Computed values

According to mBEEF, Hg$_{3}$SSe$_{2}$ (P3m1, No. 156) (P = 4 GPa) has a volume of 26.6 Å³/atom.
At the vdW-DF-cx level, NbTa$_{2}$ (I4/mmm, No. 139) shows a volume of 17.7 Å³/atom.
At the PBEsol level, TaW2Ge6 (C222) shows a volume of 15.2 Å³/atom.
According to r2SCAN+SOC, orthorhombic Cu$_{3}$Ge has a volume of 12.4 Å³/atom.
According to LAK, As$_{2}$MoV (P$\bar{3}$m1, No. 164) has a volume of 15.9 Å³/atom.
According to N12, CuAuIn2Te4 (I-4) has a volume of 31.4 Å³/atom.
According to vdW-DF3-opt2, Zn3Ge (Pm-3m) has a volume of 15.9 Å³/atom.
According to LDA, AsKSr (F$\bar{4}$3m, No. 216) has a volume of 33.7 Å³/atom.
At the PBEsol level, ordered CaSe$_{0.5}$Te$_{0.5}$ (P$\bar{6}$m2, No. 187) shows a volume of 35.0 Å³/atom.
According to MS0, Co$_{3}$Nb$_{2}$Ni$_{3}$ (C222, No. 21) has a volume of 12.1 Å³/atom.
According to r2SCAN, Ca$_{3}$OSi (Imma, No. 74) (+2% (001) biaxial strain) has a volume of 21.4 Å³/atom. As measured, unstrained Ca3OSi (Pnma) has a volume of 20.98 Å³/atom (diffraction).
According to revPBE0, Ge$_{3}$S$_{3}$Se$_{2}$Sn$_{2}$ (R3m, No. 160) (P = 2 GPa) (remark: doubtful: it relaxed to a cell whose proportions differ from the given one's by over 8%) has a volume of 23.3 Å³/atom.